First-principles data

- KAuS5 (No. 72): DFT (PBE) average volume per atom 28 Å^3/atom; vs experiment: volume = 24.59 Å³/atom (diffraction)
- TiRuO3 (No. 161), at 2.5 GPa: DFT (r2SCAN) average volume per atom 10 Å^3/atom
- MoFeB2 (No. 26): RPBE average volume per atom 9 Å^3/atom
- PbSi4C5 (R3m), -3.6% biaxial strain in the (0001) plane: GFN1-xTB (tight binding) average volume per atom 12 Å^3/atom
- TaRuS4 (No. 14), at 15 GPa: DFT (PBE) average volume per atom 15 Å^3/atom
- ordered Hf0.4Zr0.6N (No. 166), -2.4% uniaxial strain along [1-100]: PET-OMAD-S (machine-learned potential) average volume per atom 12 Å^3/atom
- In2GaAl3N6 (No. 8), -1.6% uniaxial strain along [010]: MACE-MPA-0 (machine-learned potential) average volume per atom 12 Å^3/atom
- NASICON-type RbSn2P3O12, -0.8% uniaxial strain along [0001]: DFT (PBEsol) average volume per atom 13 Å^3/atom; vs experiment: unstrained RbSn2P3O12 (R-3): volume = 13.39 Å³/atom (293 K, diffraction)
- CoNiCu2 (No. 25), +1% uniaxial strain along [100]: DFT (PBE) average volume per atom 11 Å^3/atom
- Ti3V3Al2C4 (No. 156): PET-OMAD-S (machine-learned potential) average volume per atom 11 Å^3/atom
- TlAuSnF6 (No. 156): DFT (PBEsol) average volume per atom 15 Å^3/atom
- CuFePt2F12 (No. 2): DFT (PBEsol) average volume per atom 13 Å^3/atom